Calculated properties

InSbSe2Te (space group R3m) was studied in PET-OMat-S+D3(BJ) (machine-learned potential), where its atomic volume equals 27 Å³ per atom.

Ba3SnS5 (space group I4/mcm, tetragonal) (+2% biaxial strain in the (001) plane) was studied in PET-OMAD-S+D3(BJ) (machine-learned potential), where its atomic volume equals 27 Å³ per atom.

CdSnCu2O4 (space group Imm2, orthorhombic) was studied in GGA-PBEsol (remark: not the ground state), where its atomic volume equals 15 Å³ per atom.

Within PW91, YGaN2 (space group P4/mmm, tetragonal) is found to have an atomic volume of 13 Å³ per atom.

Ba2Sn2O5Te (space group I422, tetragonal) (at 2 GPa) was studied in MACE-MPA-0 (machine-learned potential), where its atomic volume equals 18 Å³ per atom.

Within rigid-ion Morse (force field), MnNi3O4 (space group P2/m) (+1% biaxial strain in the (001) plane) is found to have an atomic volume of 10 Å³ per atom.

Within DFT-LDA, Mn6GaCuN2 (space group Fm-3m) is found to have an atomic volume of 10 Å³ per atom.

VMoS4 (space group P21/c, monoclinic) (at 5 GPa) was studied in GGA-PBE, where its atomic volume equals 17 Å³ per atom.

RuO2 (space group Pa-3, cubic) was studied in r2SCAN meta-GGA, where its atomic volume equals 9 Å³ per atom. Experiment gives RuO2 (P42/mnm) a volume of 10.46 Å³/atom (diffraction).

Cd5ZnS3Se3 (space group P3m1, trigonal) (+0.5% biaxial strain in the (0001) plane) was studied in Stillinger-Weber (force field), where its atomic volume equals 25 Å³ per atom.

Within MACE-MPA-0 (machine-learned potential), BiAlS3 (space group R3c) is found to have an atomic volume of 22 Å³ per atom.

GaSc4Al2N7 (space group I4mm, tetragonal) (+2.25% biaxial strain in the (110) plane) was studied in PET-MAD-S 1.6+D3(BJ) (machine-learned potential), where its atomic volume equals 10 Å³ per atom.

PtCd2Zn (space group P4/mmm, tetragonal) (+1% uniaxial strain along [001]) was studied in SevenNet-l3i5 (machine-learned potential), where its atomic volume equals 18 Å³ per atom.

ZrGeSi2O8 (space group C2, monoclinic) was studied in revPBE, where its atomic volume equals 19 Å³ per atom.

ordered Ba0.5Ca0.5TiO3 (space group P4/mmm, tetragonal) was studied in CHGNet 0.3.0 (machine-learned potential), where its atomic volume equals 12 Å³ per atom.

Within PET-OMat-S (machine-learned potential), TlAuNP (space group R3m, rhombohedral) (at 3 GPa) (remark: doubtful: it relaxed to a cell whose proportions differ from the given one's by over 8%) is found to have an atomic volume of 20 Å³ per atom.